DFT results

DFT (PBEsol) run on ZnSnPAs (11-20) surface (R3m), 4.1 Å film finished: calculated smallest direct gap = 1.323 eV
WC run on In₂GaNAs₂ (100) surface (Imm2), 3.9 Å film finished: calculated smallest direct gap = 1.674 eV
HSE06@PBE run on rutile SnO2 (P42/mnm), (001) surface, 8.1 Å film finished: calculated smallest direct gap = 1.940 eV; vs lab value: SnO2 (P42/mnm): band gap 3.5 eV (n-type electrode)
PBE0@PBE run on M'-yttrium tantalate (010) surface (P2/c), 5.5 Å film finished: calculated smallest direct gap = 7.317 eV; vs lab value: bulk YTaO4 (C2/c): band gap 5.0 eV (transmittance)
DFT-LDA run on HfSSe (Cm) finished: calculated smallest direct gap = 0.623 eV
DFT-LDA run on aluminium sulfide (10-10) surface (R-3c), 5.2 Å film finished: calculated smallest direct gap = 2.763 eV; vs lab value: bulk Al2S3 (P61): band gap 4.1 eV
DFT (PBE) run on In₂AlPAs₂ (010) surface (Cm), 4.2 Å film finished: calculated smallest direct gap = 1.840 eV
hybrid DFT (HSE06) run on indium monotelluride (R3m) finished: calculated smallest direct gap = 0.815 eV; vs lab value: InTe (tetragonal TlSe-type, I4/mcm): band gap 0.4 eV (77 K, scanning tunnelling spectroscopy)
PBEsol+D3(BJ) run on BaCl2, (110) film, about 10 Å thick, with Pb for the outermost Ba finished: calculated smallest direct gap = 3.697 eV
hybrid DFT (HSE06) run on rock-salt tin monoselenide (110) surface, 4.2 Å film finished: calculated smallest direct gap = 1.961 eV; vs lab value: bulk SnSe (orthorhombic layered Pmcn, Pnma): smallest direct gap 1.05 eV (300 K, polarised white-light reflection/transmission)
DFT (PBE) run on LaCuGe (11-20) surface (P6₃/mmc), 4.3 Å film (remark: doubtful: the gap is so narrow that the bands may be crossed or inverted) finished: calculated smallest direct gap = 0.191 eV
DFT (PBEsol) run on rock-salt barium sulphide (110) surface, 20.2 Å film finished: calculated smallest direct gap = 1.661 eV; vs lab value: bulk BaS (NaCl structure, Fm-3m): smallest direct gap 3.94 eV (2 K, at X)